DFT results

| crystal | symmetry | case | method | remark | result | lab value |
|---|---|---|---|---|---|---|
| Ti2Nb3CrN6 | P3m1 | +2% uniaxial strain along [11-20] | DFT-PBEsol | - | electronic DOS in a window of about ±0.4 eV centered on the Fermi energy 0.439 states/eV per atom; spin polarization ratio near the Fermi energy -0.97 %; max. atomic spin moment m$_{s}$ 2.184 μ_B; energy difference ΔE with respect to the unstrained lattice 4.554 meV per atom; tension-positive uniaxial stress 7.445 GPa | - |
| MoSi2-type Hf$_{2}$Cu | - | -0.8% (001) biaxial strain | DFT-r2SCAN | - | a-axis lattice constant 3.135 Å; unit-cell edge length c 11.23 Å; D$_{calc}$ 12.65 g/cm3; mean distance to the closest neighbouring atom 2.825 Å; shortest center-to-vertex distance in the Cu coordination polyhedron 2.825 Å; longest center-to-vertex distance in the Cu coordination polyhedron 3.135 Å | unstrained Hf2Cu (MoSi2 type, I4/mmm): a = 3.17, c = 11.133 Å |
| wurtzite ZnO | - | -1% strain applied along the [11$\bar{2}$0] axis | PET-MAD-S 1.6 (machine-learned potential) | without LO-TO splitting | top zone-centre optical mode 546 cm^-1 | unstrained ZnO (P63mc): highest zone-centre phonon = 551.7 cm⁻¹ (single crystal, 10 K, inelastic neutron scattering) |
| MgTiO$_{3}$ | C2/m, #12 | - | DFT-r2SCAN | doubtful | CBM effective mass 5.26 m_0 | - |
| HfSi$_{2}$ | P6/mmm, #191 | - | DFT (LDA) | - | electronic DOS in a window of about ±0.2 eV centered on the Fermi energy 0.513 states/eV per atom; average band velocity magnitude at E$_{F}$ 7.793 10⁵ m/s | - |
| Ca$_{2}$CuFeO$_{4}$ | P4/mmm, #123 | +2.4% (001) biaxial strain | SevenNet-l3i5 (machine-learned potential) | - | volume 12.9 A^3/atom | - |
| ordered NiGe$_{0.125}$Si$_{0.875}$ | Pm, #6 | - | SCAN | - | computed bandgap 0.00 eV | - |
| Li$_{2}$Si$_{2}$O$_{5}$ | Ccc2, #37 | - | HSE06@PBE | - | computed bandgap 7.08 eV | - |
| RbSn2Sb3O12 | R-3 | - | HSE06@PBE | - | computed E$_{g}$ (direct) 3.556 eV | - |
| Na2NiCl4 | I41/amd | no spin | DFT-r2SCAN | - | energy with respect to the ferromagnetically initialized state 731.6 meV per Ni atom | - |
| Pb$_{5}$C$_{3}$Ge$_{2}$ | P3m1, #156 | at p = 3 GPa | rev-vdW-DF2 | - | volume 22.2 A^3/atom | - |
| MgCdZnSe$_{3}$ | P3m1, #156 | - | SevenNet-l3i5 (machine-learned potential) | - | Voigt–Reuss–Hill shear modulus 16.95 GPa; isotropic Young's modulus in the Voigt–Reuss–Hill (VRH) scheme 45.40 GPa; C11 73.40 GPa; C12 34.66 GPa; C13 31.84 GPa; C33 81.49 GPa | - |
| Ta$_{2}$O$_{5}$ | Cmmm, #65 | - | DFT (LDA) | without LO-TO splitting | top zone-centre optical mode 892 cm^-1 | - |
| CoZn$_{2}$O$_{3}$ | Cmc2$_{1}$, #36 | moments aligned ferromagnetically | DFT-PBE | - | volume 12.2 A^3/atom | - |
| InGaZnO4 | R3m | -1.2% biaxial strain in the (0001) plane | DFT-PBEsol | - | wavenumber of the lowest-lying optical phonon at the Brillouin zone centre (negative if imaginary) 83.32 cm^-1 | - |
| Au$_{6}$CdZrSe$_{6}$ | R3, #146 | at p = 2 GPa | WC+SOC | - | computed bandgap 0.27 eV | - |